formula  symmetry  method  volume [Å³ per atom]  observed
tetragonal HfSn3  P42/mnm, No. 136  GGA-PBEsol  26.9  -
triclinic Na7LiPt8As8S16  P1, No. 1  rev-vdW-DF2  21.8  -
orthorhombic Ca5Sn2As6  Pbam, No. 55  r2SCAN meta-GGA  25.8  -
anticotunnite dimagnesium silicide  -  r2SCAN meta-GGA  19.5  Mg2Si (Fm-3m): volume = 21.34 Å³/atom (diffraction)
tetragonal Sr2CoSb2  I-42d, No. 122  r2SCAN+rVV10  30.3  -
schiavinatoite (NbBO4)  -  HSE06 hybrid DFT  8.8  volume = 8.81 Å³/atom (diffraction)
3R-niobium disulphide  -  r2SCAN+rVV10  19.7  -
tetragonal CsLaCo2Ni2Ge4  P-4m2, No. 115  r2SCAN meta-GGA  20.8  -
trigonal Sr2CaF6  P-3m1, No. 164  r2SCAN+rVV10  15.1  -
tetragonal Mg2Ni2Al  I4/mmm, No. 139  r2SCAN meta-GGA  14.6  -
orthorhombic TlTi11Ge11TaO48  Amm2, No. 38  r2SCAN meta-GGA  10.2  -
corundum (aluminium oxide)  -  r2SCAN meta-GGA  8.5  volume = 8.49 Å³/atom (diffraction)
trigonal Ca7Ag16CdTe16  P-3m1, No. 164  HSEsol  26.4  -
triclinic GdIn11Ge6Te35Se  P1, No. 1  r2SCAN+rVV10  37.5  -
monoclinic MgAl2SiP4  Pc, No. 7  r2SCAN meta-GGA  20.8  -
hexagonal MgZr3N4  P63/mmc, No. 194  r2SCAN meta-GGA  11.8  -
hexagonal Ca2Os3Zn  P63/mmc, No. 194  DFT-LDA  17.1  -
Ni9Al8Si8  F-43m  r2SCAN meta-GGA  13.3  -
tetragonal Ti2CuAu2  I4/mmm, No. 139  r2SCAN meta-GGA  15.9  -
rhombohedral Tl8TiO6  R-3, No. 148  r2SCAN+rVV10  21.0  -
In3AlAs4  P-43m  r2SCAN+rVV10  26.6  -
monoclinic Ca2Hg3CdO6  C2/m, No. 12  r2SCAN meta-GGA  16.9  -
Cd2P2Se6  R-3  r2SCAN+rVV10  24.9  -
orthorhombic MgNiIr4Zn2  Pmm2, No. 25  r2SCAN meta-GGA  13.8  -